Computed values

niobium oxide (NbO) (space group P-6m2) by SCAN → calculated electronic band gap 0.00 eV [lab value: NbO (NaCl type, Pm-3m): band gap = 0 eV (a metal, no gap)]
titanium tin selenide (TiSn3Se8), 2D sheet, uniaxially strained in-plane by +1.5%, normal to a shortest lattice vector by r2SCAN+D3(BJ) (remark: doubtful: the gap is so narrow that the bands may be crossed or inverted) → calculated electronic band gap 0.14 eV
gallium tantalum oxide (GaTaO4) (space group Cmmm) by DFT (r2SCAN) → calculated electronic band gap 2.54 eV [lab value: GaTaO4 (P2/c): band gap = 4.61 eV (powder, diffuse reflectance)]
ordered Hg0.4Cd0.6Te (space group R3m), under biaxial strain of +2% in the (11-20) plane, other dimensions fixed by BLYP+D3(BJ) → calculated electronic band gap 0.00 eV
Ga2SeSTe (space group Cc), +4.5% shear, axes [010] and [001] by B1WC → calculated electronic band gap 2.71 eV
Ca2RuCoSn4 intermetallic (space group Amm2), (001) biaxial strain, ε = +0.5% by hybrid DFT (HSE06) → calculated electronic band gap 0.00 eV
BaLiOH (space group P4/nmm) by DSH → calculated electronic band gap 4.21 eV
LaZnGa3 (space group I-4m2) by hybrid DFT (HSE06) → calculated electronic band gap 0.00 eV
Ba4AgAu2Bi intermetallic (space group R3m), R3m configuration, 75% heteroatomic pairs by hybrid DFT (HSE06) → calculated electronic band gap 0.00 eV
PbGeO4 (space group Cmmm) by DFT-LDA → calculated electronic band gap 0.00 eV
Cd3Be2SSe4 (space group I-4m2), (001) biaxial strain, ε = +3% by GW (G0W0@PBEsol) → calculated electronic band gap 1.91 eV
Bi2Zn3S2Cl8 (space group C2/m) by rev-vdW-DF2 → calculated electronic band gap 2.62 eV
PtTa2Te6 (space group C2/m) by HSE12s → calculated electronic band gap 0.00 eV
zinc mercury telluride (Zn2HgTe3) (space group P1), uniaxially strained by -2.4% along [001] by r2SCANh → calculated electronic band gap 0.98 eV
C28H14O6 (space group P21/c), pressurized to 8 GPa by r2SCAN+D3(BJ) → calculated electronic band gap 0.45 eV
cadmium telluride (CdTe) (space group R-3m) by M06-SX → calculated electronic band gap 1.40 eV [lab value: CdTe (phase not stated): band gap = 1.44 eV (298 K, one of two phases listed, phase not identified)]
TiSeO5 (space group C2/c) by hybrid DFT (HSE06) → calculated electronic band gap 3.77 eV
Zr2TiCo3Cu6 intermetallic (space group Fmmm), (001) biaxial strain, ε = +0.8% by DFT (r2SCAN) → calculated electronic band gap 0.00 eV
4Hb-TaSe2 (space group P63/mmc), (10-10) biaxial strain, ε = +2.4% by rev-vdW-DF2 → calculated electronic band gap 0.00 eV [lab value: unstrained TaSe2 (2H, P63/mmc): band gap = 0 eV (a metal, no gap)]
lithium oxide (LiO) (space group Fm-3m) by LDA (VWN) → calculated electronic band gap 0.00 eV [lab value: LiO (P63/mmc): optical gap = 3.0 eV (powder, 295 K, UV/Vis diffuse reflectance)]
TiMnO3 (space group R3c), at 2.5 GPa by hybrid DFT (HSE06) → calculated electronic band gap 3.07 eV
C4H8N2O4 (space group C2/m) by MN12-SX → calculated electronic band gap 4.58 eV
In4Pd4Co4Zr3Hf (space group P-43m), in the unit cell of HfZr3Co4Ni4In4 by mBEEF → calculated electronic band gap 0.00 eV
lutetium tin oxide (LuSnO) (space group P4/nmm), in the unit cell of GdSnO by hybrid DFT (HSE06) → calculated electronic band gap 0.00 eV